Simulation summary

r2SCAN meta-GGA predicts that Y2NiPt4Ge3 [P-4m2] has a cell volume per atom of 17.9 Å3/atom.
r2SCAN meta-GGA gives SrCaAu2Ge2 [P-3m1] a cell volume per atom of 23.8 Å3/atom.
r2SCAN meta-GGA gives CoRuAlSi [Pmmm] a cell volume per atom of 11.8 Å3/atom.
r2SCAN meta-GGA gives BaAs2O6 [P63/mcm] a cell volume per atom of 13.5 Å3/atom.
r2SCAN meta-GGA gives Ba4LaTiNb3O15 [P3m1] a cell volume per atom of 13.7 Å3/atom.
r2SCAN meta-GGA gives La7Co2Zn2 [Cmmm] a cell volume per atom of 29.0 Å3/atom.
r2SCAN meta-GGA gives Na3PaO4 [Cmmm] a cell volume per atom of 13.9 Å3/atom.
r2SCAN meta-GGA gives Y2Fe3Ir2B4 [Fmmm] a cell volume per atom of 12.4 Å3/atom.
r2SCAN meta-GGA predicts that Tl3ThF7 [Cm] has a cell volume per atom of 20.8 Å3/atom. In experiments on Tl3ThF7 (P21/m), the volume is 17.95 Å³/atom (293 K, diffraction).
r2SCAN meta-GGA gives Ba8Ca3Nb5O24 [I4/mmm] a cell volume per atom of 14.9 Å3/atom.
r2SCAN meta-GGA predicts that CsMoSbO6 [Ima2] has a cell volume per atom of 15.4 Å3/atom.
r²SCAN+rVV10 predicts that YPuBr6 [C2] has a cell volume per atom of 35.5 Å3/atom.
r2SCAN meta-GGA predicts that Sc6PdAl3 [P2_1/m] has a cell volume per atom of 20.1 Å3/atom.
r²SCAN+rVV10 gives KNa2BiBr6 [R3] a cell volume per atom of 32.8 Å3/atom.
r²SCAN+rVV10 gives BaCdSb [C2/m] a cell volume per atom of 35.3 Å3/atom.
r2SCAN meta-GGA gives Zr3Pd4Zn2 [C2/m] a cell volume per atom of 17.4 Å3/atom.